Computed values

With optB88-vdW, we obtain for PbZrPBr [#31] (remark: without LO-TO splitting) an ω_max(Γ) of 352 cm⁻¹. With RPBE, we obtain for a neutral Al vacancy in Mg2AlNbO6 [R3] (40-atom cell) a net spin magnetic moment per cell of 3 Bohr magnetons and a highest spin magnetic moment among all atomic sites of 0.352 Bohr magnetons. With WC, we obtain for the (11-20) surface of Ti3NbN4 [R-3m] (4.5 Å film) a DOS within ~0.2 eV of EF of 0.613 states/eV per atom. Calculations on an atomically thin sheet of MgSnO2 [#39] (1 monolayer) with GLLB-SC yield a conduction-band effective mass of 0.69 m0. With PBEsol, we obtain for germanium nitride [#220] an average volume per atom of 11.3 Å³/atom. Calculations on Nb2ScYO8 [#3] with PBEsol yield a ρ of 5.361 g cm⁻³, a mean nearest-neighbor separation of 1.950 Å, a lattice parameter along the a axis of 5.004 Å, a b of 5.402 Å, a lattice parameter c of 5.150 Å and a β (conventional cell) of 95.17 degrees. With r²SCAN, we obtain for Cl substituting for N in rock-salt TiN [Fm-3m] (1 in 16) a DOS within ~0.4 eV of EF of 0.409 states/eV per atom. With PBE, we obtain for Al4Au4TaBa [#99] a DOS within ~0.4 eV of EF of 0.492 states/eV per atom. With PBEsol, we obtain for the (11-20) surface of In2GaAs3 [P3m1] (6.3 Å film) a mean nearest-neighbor separation of 2.541 Å, a film thickness t from the outermost nuclear positions of 4.848 Å and a minimum interatomic distance of 2.437 Å. With PET-OMat-S (machine-learned potential), we obtain for rock-salt InN [Fm-3m] an average volume per atom of 13.1 Å³/atom. As measured, InN (P63mc) has a volume of 15.39 Å³/atom (diffraction). With LDA, we obtain for the (100) surface of HfO2 [Pca21] (7.9 Å film) an IP of 7.28 eV. With LDA, we obtain for a (11-20) slab of Sn2GeSi [#160] (8.4 Å slab, dangling bonds saturated with H) an IP of 4.64 eV.